{"formula": "Rh2PtAl", "sg": "I-4m2, tetragonal", "case": "neutral aluminum-on-platinum antisite (Al_Pt), 32-atom cell", "xc": "rev-vdW-DF2", "mean density of states in a window of roughly ±0.4 eV centred on EF [states/eV per atom]": 0.920}
{"formula": "Sr8Sb5Te", "sg": "I-4", "case": "Ca substituting for Sr (site 1 of 2), 1 in 16", "xc": "r²SCAN+SOC", "mean density of states in a window of roughly ±0.4 eV centred on EF [states/eV per atom]": 0.506}
{"formula": "Sr3Ag11", "sg": "C2/m, monoclinic", "case": "yttrium atom occupying a strontium lattice site (Y_Sr) (16-fold site), 1 in 6", "xc": "HSE06", "mean density of states in a window of roughly ±0.4 eV centred on EF [states/eV per atom]": 0.324}
{"formula": "Ba4CaNb3O12", "sg": "Im-3m, cubic", "xc": "PBEsol", "mean density of states in a window of roughly ±0.4 eV centred on EF [states/eV per atom]": 0.254}
{"formula": "InSn5GaBi", "sg": "P4/mmm, tetragonal", "xc": "PBEsol", "mean density of states in a window of roughly ±0.4 eV centred on EF [states/eV per atom]": 0.546}
{"formula": "Mn3Ge", "sg": "Pm-3n, cubic", "xc": "HSEsol", "mean density of states in a window of roughly ±0.4 eV centred on EF [states/eV per atom]": 0.423, "spin polarization near EF [%]": -23.48, "highest spin moment of any atom [μB]": 4.029, "expt.": "Mn3Ge (P63/mmc): ordered moment 2.5 μB (for Mn, roughly, at 100 K, by neutron diffraction, on a powder)"}
{"formula": "niobium subcarbide", "sg": "P-3m1, trigonal", "case": "sodium atom occupying a niobium lattice site (Na_Nb), 1 in 18", "xc": "r2SCAN", "mean density of states in a window of roughly ±0.4 eV centred on EF [states/eV per atom]": 0.454}
{"formula": "Ti3TaAl8", "sg": "Amm2, orthorhombic", "case": "neutral missing titanium atom (v_Ti) (site 2 of 3), 36-atom cell", "xc": "SCAN+rVV10", "mean density of states in a window of roughly ±0.4 eV centred on EF [states/eV per atom]": 0.436}
{"formula": "Mg2PdBi", "sg": "P4/mmm, tetragonal", "case": "neutral palladium-on-magnesium antisite (Pd_Mg), 32-atom cell", "xc": "MS1", "mean density of states in a window of roughly ±0.4 eV centred on EF [states/eV per atom]": 0.341}
{"formula": "Ni3Bi2Se2", "sg": "C2/m", "case": "Pt substituting for Ni (site 1 of 3), 1 in 12", "xc": "TM", "mean density of states in a window of roughly ±0.4 eV centred on EF [states/eV per atom]": 0.361}
{"formula": "Pd12AuBi3", "sg": "P4/mmm", "xc": "AM05", "mean density of states in a window of roughly ±0.4 eV centred on EF [states/eV per atom]": 0.528}
{"formula": "WMoC", "sg": "P-3m1, trigonal", "xc": "r²SCAN+SOC", "mean density of states in a window of roughly ±0.4 eV centred on EF [states/eV per atom]": 0.476}
{"formula": "Ba4MgIn", "sg": "P4/mmm", "xc": "optB88-vdW", "mean density of states in a window of roughly ±0.4 eV centred on EF [states/eV per atom]": 1.076}
{"formula": "Ga8Ge", "sg": "C2/m, monoclinic", "case": "lithium atom occupying a gallium lattice site (Li_Ga) (next to 8 Ga and 1 Ge), 1 in 24", "xc": "HSE06", "mean density of states in a window of roughly ±0.4 eV centred on EF [states/eV per atom]": 0.341}
{"formula": "HfZrZn4", "sg": "F-43m", "case": "Ga substituting for Zn, 1 in 16", "xc": "r2SCAN", "mean density of states in a window of roughly ±0.4 eV centred on EF [states/eV per atom]": 0.891}
{"formula": "Mg4Ag3Al", "sg": "P4/mmm", "xc": "AM05", "mean density of states in a window of roughly ±0.4 eV centred on EF [states/eV per atom]": 0.296}
{"formula": "L21 NbCo2Al", "case": "cadmium atom occupying a cobalt lattice site (Cd_Co), 25% Cd", "xc": "r2SCAN", "mean density of states in a window of roughly ±0.4 eV centred on EF [states/eV per atom]": 0.390, "spin polarization near EF [%]": 16.69, "total spin moment per cell [μB]": 3.262, "highest spin moment of any atom [μB]": 1.417}
{"formula": "Ti8Si2C3N3", "sg": "P-3m1, trigonal", "xc": "OFR2", "mean density of states in a window of roughly ±0.4 eV centred on EF [states/eV per atom]": 0.324}
{"formula": "Pt4Cu5Al", "sg": "P-1, triclinic", "case": "cadmium atom occupying a copper lattice site (Cd_Cu) (next to 2 Al, 6 Cu and 4 Pt), 1 in 15", "xc": "optPBE-vdW", "mean density of states in a window of roughly ±0.4 eV centred on EF [states/eV per atom]": 0.342}
{"formula": "Sc4PdAg3", "sg": "P4/mmm, tetragonal", "case": "neutral silver-on-scandium antisite (Ag_Sc) (8-fold site), 32-atom cell", "xc": "r2SCAN", "mean density of states in a window of roughly ±0.4 eV centred on EF [states/eV per atom]": 0.771}
{"formula": "Ca2CoNi3As4", "sg": "P-4m2, tetragonal", "xc": "r2SCAN", "mean density of states in a window of roughly ±0.4 eV centred on EF [states/eV per atom]": 0.453, "spin polarization near EF [%]": -6.65, "highest spin moment of any atom [μB]": 1.408}
{"formula": "Nb2CuCS2", "sg": "P3m1, trigonal", "case": "tantalum atom occupying a niobium lattice site (Ta_Nb) (3-fold site), 1 in 8", "xc": "HSE06", "mean density of states in a window of roughly ±0.4 eV centred on EF [states/eV per atom]": 0.208}
{"formula": "CaVB4", "sg": "P6/mmm, hexagonal", "case": "neutral missing calcium atom (Va_Ca), 24-atom cell", "xc": "revTPSS", "mean density of states in a window of roughly ±0.4 eV centred on EF [states/eV per atom]": 0.270}
{"formula": "CoNiAs", "sg": "F-43m, cubic", "xc": "HSE12", "mean density of states in a window of roughly ±0.4 eV centred on EF [states/eV per atom]": 0.341}
{"formula": "Mo8P5", "sg": "Pm, monoclinic", "xc": "HISS", "mean density of states in a window of roughly ±0.4 eV centred on EF [states/eV per atom]": 0.379}
{"formula": "Y3RhZn2", "sg": "P4/mmm, tetragonal", "case": "neutral missing yttrium atom (v_Y) (14-fold site), 24-atom cell", "xc": "LDA", "mean density of states in a window of roughly ±0.4 eV centred on EF [states/eV per atom]": 0.717}
{"formula": "Y2Rh3Ge", "sg": "R-3m, rhombohedral", "xc": "rMS-RPBEl", "mean density of states in a window of roughly ±0.4 eV centred on EF [states/eV per atom]": 0.524}
{"formula": "TiNb2TaC4", "sg": "P4/mmm", "case": "neutral C vacancy (next to 4 Nb and 2 Ta), 32-atom cell", "xc": "PBEsol", "mean density of states in a window of roughly ±0.4 eV centred on EF [states/eV per atom]": 0.327}
{"formula": "ordered PtS0.25Se1.25Te0.5", "sg": "P3m1, trigonal", "case": "arsenic atom occupying a selenium lattice site (As_Se) (site 1 of 5), 1 in 15", "xc": "OFR2", "mean density of states in a window of roughly ±0.4 eV centred on EF [states/eV per atom]": 0.284}
{"formula": "Hf2MoFe3", "sg": "R-3m, rhombohedral", "xc": "r2SCAN", "remark": "not the ground state", "mean density of states in a window of roughly ±0.4 eV centred on EF [states/eV per atom]": 0.678, "spin polarization near EF [%]": 19.89, "highest spin moment of any atom [μB]": 2.412}
{"formula": "ordered Hf0.5Zr0.5Ir2Zn", "sg": "P4/mmm, tetragonal", "xc": "PBEsol", "remark": "doubtful", "mean density of states in a window of roughly ±0.4 eV centred on EF [states/eV per atom]": 0.198}
{"formula": "TiV2Ge2", "sg": "P4/mbm, tetragonal", "xc": "LDA (VWN)", "mean density of states in a window of roughly ±0.4 eV centred on EF [states/eV per atom]": 0.628}